Simulation summary

ZrGeSi2N4O2 in No. 1 by HSE06@PBE -> theoretical electronic band gap 5.04 eV
Li6Sb2Se3S3 in No. 1 by PBEsol -> theoretical electronic band gap 1.83 eV
Pb2HfSnO6 in No. 99 by PBEsol+U -> theoretical electronic band gap 2.28 eV
BaSb2O6 in P-31m by PBEsol -> theoretical electronic band gap 2.78 eV
HfZr2N4 in No. 74 by HSE06@PBE -> theoretical electronic band gap 1.82 eV
CuPt-ordered InGaAs2, (11-20) facet, slab thickness = 4.2 Å by PBE -> theoretical electronic band gap 1.53 eV [expt.: Ga0.5In0.5As (alloy): band gap 0.8 eV (polycrystal, 100 K, direct, n = 5e16 to 2.5e18 cm-3, photoconductivity)]
MgYGa in No. 189, (10-10) facet, slab thickness = 12.3 Å by LDA -> theoretical electronic band gap 0.00 eV
MnP-type PtGe in No. 62, (001) facet, slab thickness = 6.0 Å by AM05 -> theoretical electronic band gap 0.00 eV [expt.: bulk PtGe (Pnma): band gap 0 eV (a metal, no gap)]
InSb3Se3Te3, isolated sheet by PBE+D3 -> theoretical electronic band gap 0.52 eV
Zn2SSe in No. 160 by HSE06@PBE -> theoretical electronic band gap 2.37 eV
In3Se2S in No. 8, isolated sheet, 1L by vdW-DF2 -> theoretical electronic band gap 1.71 eV
alpha-cristobalite-like CO2 in P41212, (001) surface, 4.2 Å film by HSE06 -> theoretical electronic band gap 7.32 eV
RbPb2AsBr2 in P-6m2, (11-20) surface, 6.4 Å film by optB88-vdW -> theoretical electronic band gap 0.65 eV
wurtzite ZnS in No. 186, (10-10) facet, slab thickness = 13.1 Å by PBEsol -> theoretical electronic band gap 2.23 eV [expt.: bulk ZnS (2H, P63mc): band gap 3.91 eV (2 K, gap at Gamma)]
AlInO3 in No. 194, (10-10) facet, slab thickness = 5.7 Å by HSE06@PBE -> theoretical electronic band gap 3.16 eV
Bi4TeSe5 in No. 160 by r2SCAN+D3(BJ) -> theoretical electronic band gap 0.48 eV